Calculated properties

Crystal; Space group; System; Theory; Remark; Maximum zone-center phonon frequency (no LO-TO splitting) [cm^-1]; expt.
ordered PbS₀.₅Se₀.₅; R3̄m; at a pressure of 0.5 GPa; LDA; without LO-TO splitting; 195; -
WZ gallium arsenide; -; -2.4% [11̄00] uniaxial strain; PBEsol; without LO-TO splitting; 274; GaAs (P63mc): highest zone-centre phonon 267 cm⁻¹ (nanostructure, Raman scattering at room temperature)
Rh₃Si₂; P3̄m1; under biaxial strain of -1% in the (0001) plane; PBEsol; without LO-TO splitting; 385; -
C15 lanthanum dialuminide; -; at a pressure of 6 GPa; PBEsol; without LO-TO splitting; 372; -
CuO₂Sn; -; 2D sheet, biaxially strained in plane by +1.6%; RPBE; without LO-TO splitting; 458; -
δ-hafnium nitride; -; -; PBEsol; without LO-TO splitting; 503; -
CdZnS2; R3m; on the lattice of CdZnSe2; PBEsol; without LO-TO splitting; 265; -
PbZrO3; P4mm; +1% biaxial strain in the (001) plane; PET-MAD-S 1.6 (machine-learned potential); without LO-TO splitting; 549; -
MoNbS₃Se; P3m1; -; GFN1-xTB (tight binding); without LO-TO splitting; 390; -
MgZn3S4; P3m1; +1% biaxial strain in the (0001) plane; MACE-MPA-0+D3(BJ) (machine-learned potential); without LO-TO splitting; 364; -
AsGa₆P₄Sb; Cm; -; PET-OMAD-S+D3(BJ) (machine-learned potential); without LO-TO splitting; 384; -
Al4N3P; Pm; -; PET-MAD-S 1.6 (machine-learned potential); without LO-TO splitting; 733; -
WSe2; -; sheet; PET-MAD-S 1.6 (machine-learned potential); without LO-TO splitting; 305; -
HfWN; P31m; -; SevenNet-0 (machine-learned potential); without LO-TO splitting; 534; -
L10 NiPt; P4/mmm; -; r²SCAN; without LO-TO splitting; 236; -
orthorhombic perovskite BTO; -; at a pressure of 9 GPa; PBE; without LO-TO splitting; 512; BaTiO3 (Amm2) at ambient pressure: highest zone-centre phonon 532 cm⁻¹ (Raman scattering)